Computed values

r2SCAN predicts that tetragonal Zr₄Ti₄Ag₃Au [I4mm] has an electronic density of states near the Fermi level (within about 0.4 eV) of 0.805 states/eV per atom. PBEsol gives Pt2NiAgCo8 [P2/m] (+2% uniaxial strain along [010]) a d_max from Ag to its first coordination shell of 2.707 Å and a strain averaged over the two transverse directions of -0.794 %. PET-OMat-S (machine-learned potential) gives orthorhombic TiTaIrRu₅ [Pmm2] a GH of 112.9 GPa, a VRH Young's modulus of 294.3 GPa, a Poisson's ratio from the Hill-averaged bulk and shear moduli of 0.303, a longitudinal wave velocity of the polycrystalline aggregate of 5.512 km s⁻¹, a transverse elastic wave velocity in the polycrystal of 2.928 km s⁻¹ and a Debye characteristic temperature from elastic data of 398.5 K. LDA predicts that monoclinic Al₃TeSe₂ [C2/m] (on the lattice of Ga3TeSe2) has a calculated bandgap of 1.6 eV. r2SCAN predicts that tetragonal Ir₅Cu [P4/mmm] has an electronic density of states near the Fermi level (within about 0.2 eV) of 0.894 states/eV per atom, a GH of 180.2 GPa, a VRH Young's modulus of 454.9 GPa, a c11 of 623.8 GPa, a c12 of 165.7 GPa and a c13 of 221.8 GPa. PBEsol predicts that orthorhombic Pb₂ZrTiO₆ [Pmm2] (+1.5% biaxial strain in the (001) plane, other dimensions held) (remark: without LO-TO splitting) has a top zone-centre optical mode of 693 cm-1. PBEsol predicts that Ba2PtHgN [P4/mmm] has a volume of 25 Å³ per atom. r2SCAN gives tetragonal Na₂TlPSe₄ [I4̄2m] (on the lattice of Na2TlPS4) a reciprocal of the direction-averaged inverse hole effective mass of 0.546 m_e. BEEF-vdW predicts that monoclinic C₁₂H₆Se₆ [C2/c] (at 8 GPa) (remark: doubtful: the cell isn't fully relaxed) has a calculated bandgap of 0.4 eV. PBEsol predicts that rammelsbergite (NiAs₂) has a volume of 16 Å³ per atom. Measurements on it find a volume of 16.29 Å³/atom (diffraction). HSE06 gives trigonal MoNb₂Se₃Te₃ [P3m1] a calculated bandgap of 0.0 eV. r2SCAN predicts that chalcopyrite CuInS2 [I-42d] (at 1.5 GPa) has a calculated bandgap of 0.4 eV. As measured, CuInS2 (chalcopyrite, I-42d) at ambient pressure has a band gap of 1.55 eV (direct). SevenNet-l3i5 (machine-learned potential) predicts that tetragonal CaLaZn [I4mm] has a GH of 10.06 GPa, a VRH Young's modulus of 26.24 GPa, a c11 of 43.22 GPa, a c12 of 20.58 GPa, a c13 of 18.16 GPa and a c33 of 20.31 GPa. rVV10 predicts that monoclinic C₆H₃F₃ [C2/c] (at 3 GPa) has an electron effective mass of 2.66 m_e. r2SCAN gives monoclinic TaNb₃Co₂Si₄ [C2] a volume of 14 Å³ per atom. PBEsol gives tetragonal Nb₂Rh₂AlSb [I4̄2d] a volume of 18 Å³ per atom. vdW-DF2 gives orthorhombic Hg₃ZnSTeSe₂ [Amm2] an enthalpy of formation of -0.1 eV/atom. HSE06 predicts that orthorhombic Ti₂TaCo [Ama2] (remark: doubtful: it includes the strain energy of another functional's geometry) has an enthalpy of formation of 0.1 eV/atom. LDA predicts that cubic K₂BiRuO₆ [Fm3̄m] (on the lattice of K2NbRuO6) has a calculated bandgap of 0.0 eV. HSE06 predicts that monoclinic Fe₂CoMn₃ [P2/m] (on the lattice of Fe2CoPt3) has a calculated bandgap of 0.0 eV. r2SCAN+rVV10 predicts that trigonal HfPt₂Se₅Te [P3m1] (+1.5% biaxial strain in the (0001) plane) has a volume of 24 Å³ per atom. rMS-RPBEl gives cubic Pt₇Cu [Fm3̄m] (at 10 GPa) a volume of 14 Å³ per atom. Experiment gives Pt7Cu (Fm-3m) at ambient pressure a volume of 14.77 Å³/atom (diffraction). r2SCAN+rVV10 predicts that ScTiPt [P-62m] has a volume of 18 Å³ per atom. PET-OMat-S+D3(BJ) (machine-learned potential) gives tetragonal RbLiSe [P4/nmm] (-2.4% uniaxial strain along [100]) a strain energy Es of 1.975 meV atom⁻¹ and a σ (uniaxial, tension positive) of -1.028 GPa. r2SCAN gives InGa6N4As3 [R3m] (-0.5% biaxial strain in the (0001) plane) a volume of 16 Å³ per atom. r2SCAN predicts that orthorhombic HfZrV₆Ge₄ [Amm2] has an electronic density of states near the Fermi level (within about 0.4 eV) of 0.492 states/eV per atom. HSE06 predicts that orthorhombic Cs₃H₂F [Cmcm] has an energy relative to the ordered I4/mmm structure of -0.823 meV atom⁻¹. PBEsol gives orthorhombic Rh₃Co₁₃ [Cmm2] (-2% biaxial strain in the (010) plane) an electronic density of states near the Fermi level (within about 0.4 eV) of 1.174 states/eV per atom, a near-EF spin polarization of -20.70 %, a maximum spin magnetic moment on a single atom of 1.654 μ_B and a direction-averaged in-plane stress σip (positive for tension) of -10.96 GPa. GLLB-SC gives monoclinic GeClBr [C2/m] a calculated minimum direct band gap of 4.202 eV. PET-OMat-S (machine-learned potential) predicts that trigonal CoAg₃Au₃In₅ [P3m1] (remark: without LO-TO splitting) has a top zone-centre optical mode of 193 cm-1. PET-OMat-S (machine-learned potential) gives tetragonal CoPd₅Si₃ [I4̄m2] a volume of 15 Å³ per atom. PBEsol predicts that hexagonal ScPt₅ [P6/mmm] has a volume of 17 Å³ per atom.